| compound | symmetry | system | functional | remark | result | expt. |
|---|---|---|---|---|---|---|
| ScCuOSe | Pmm2 | on the lattice of ScCuOTe | DFT (r2SCAN) | - | lowest optical phonon at the zone centre (negative if imaginary) 61.08 cm⁻¹ | - |
| Cs2CdPbI6 | Fm-3m | - | PET-MAD-S 1.6 (machine-learned potential) | without LO-TO splitting | highest zone-center phonon frequency 131 cm⁻¹ | - |
| Al4AsP2Sb | Pmm2 | pressure: 1.5 GPa | PET-OMat-S (machine-learned potential) | - | volume 23.1 Å³ per atom | - |
| BaCdBiF | P4/nmm | - | PET-MAD-S 1.6 (machine-learned potential) | - | lowest optical phonon at the zone centre (negative if imaginary) 39.93 cm⁻¹ | - |
| PbFI | - | sheet | vdW-DF-cx | without LO-TO splitting | highest zone-center phonon frequency 335 cm⁻¹ | - |
| ordered Ga0.5Al0.5N | R3m | -0.75% uniaxial strain parallel to [11-20] | DFT-PBEsol | - | volume 10.9 Å³ per atom | - |
| SSeSn | - | two-dimensional crystal, in-plane strain: +3%, biaxial | DFT-PBEsol | - | energy relative to the unstrained cell 17.21 meV/atom; mean in-plane stress, positive in tension 2.199 N/m | - |
| ordered In0.5Ga0.5S | P-6m2 | in the InGaSe2 lattice | PBE+D3 | - | calculated smallest direct gap 0.424 eV | - |
| Pt3SSe4Te | - | two-dimensional crystal, uniaxial Δa/a0 = +1.6% at fixed transverse dimensions, with a the shortest lattice vector | DFT-PBEsol | doubtful | ionization potential 5.80 eV | - |
| Bi2Te3 | R-3m | - | PBE+D3(BJ) | - | bulk modulus 38 GPa | bulk modulus = 32.5 GPa (alpha, rhombohedral tetradymite) |
| Al3GaO8Zn2 | Cm | - | MACE-MPA-0 (machine-learned potential) | - | volume 10.4 Å³ per atom | - |
| CaZn2P2 | P-3m1 | +3% biaxial strain in the (10-10) plane | MACE-MPA-0+D3(BJ) (machine-learned potential) | - | energy relative to the unstrained cell 14.70 meV/atom; mean in-plane stress, positive in tension 3.987 GPa | - |
| FeHgO4Pb2 | P4/mmm | - | PET-OMat-S (machine-learned potential) | - | volume 18.6 Å³ per atom | - |
| Al2N4ScY | C2/m | - | DFT (r2SCAN) | - | hole mass (harmonic mean over directions) 0.476 m_e | - |
| CdSSnTe | P4/mmm | - | DFT (LDA) | - | calculated band gap 0.00 eV | - |
| NbSe4Y | P-6m2 | - | DFT (LDA) | - | density of states within about 0.2 eV of the Fermi level 1.174 states/eV per atom | - |